Calculated properties

1. lead cadmium telluride (Pb5CdTe6) (C2/m, no. 12), under uniaxial strain of +4.5% in the [010] direction: HSEsol calculated Eg^dir 1.255 eV
2. Na3OI (Pm-3m), +2.4% biaxial strain in the (001) plane, other dimensions held: RPBE calculated Eg^dir 1.753 eV
3. gallium aluminum nitride (Ga5AlN6) (P3m1, no. 156): PBEsol calculated Eg^dir 2.115 eV
4. PbTiO4 (Cmmm), +2.4% biaxial strain in the (001) plane, other dimensions held: HSE06 calculated Eg^dir 2.106 eV
5. ordered PbS0.5Te0.5 (R-3m, no. 166), biaxially strained by +1% in the (11-20) plane, cell otherwise fixed: PBEsol calculated Eg^dir 0.472 eV
6. BaSrTi2O6 (I4mm): PBEsol0 calculated Eg^dir 3.970 eV; vs expt.: BaSrTi2O6 (alloy, Pm-3m): smallest direct gap 3.96 eV (film, optical transmittance)
7. indium gallium aluminum phosphide (In2Ga3AlP6) (Cm, no. 8), under uniaxial strain of +3% in the [010] direction, other dimensions fixed: PBE0@PBE calculated Eg^dir 2.436 eV
8. yttrium tantalum oxide (YTaO4) (I-4m2, no. 119): PBE0 calculated Eg^dir 5.309 eV; vs expt.: YTaO4 (C2/c): band gap 5.0 eV (transmittance)
9. bismuth indium gallium oxide (BiInGa2O6) (R3, no. 146), shear strain of +2.4% between the [1-100] and [0001] directions: PBE calculated Eg^dir 2.486 eV
10. ordered YSc0.5In0.5N2 (Cm, no. 8), biaxially strained by -1% in the (001) plane: PBEsol calculated Eg^dir 1.335 eV
11. ordered InTe0.5Se0.5, freestanding sheet: r2SCAN calculated Eg^dir 1.575 eV
12. hexagonal Lu2O3, biaxially strained by -0.75% in the (0001) plane: HSE06@PBE calculated Eg^dir 5.855 eV; vs expt.: unstrained Lu2O3 (cubic, Ia-3): band gap 5.8 eV
13. NaCuI2O6 (Pc, no. 7): HSE06 calculated Eg^dir 2.286 eV
14. NaBaZrBiO6 (F-43m): RPBE calculated Eg^dir 1.624 eV
15. wurtzite BeS (P63mc): GW (G0W0 from PBEsol) calculated Eg^dir 6.604 eV
16. lead zirconium titanium oxide (Pb3ZrTi2O9) (P4mm, no. 99), under uniaxial strain of -1% in the [001] direction: LDA calculated Eg^dir 1.719 eV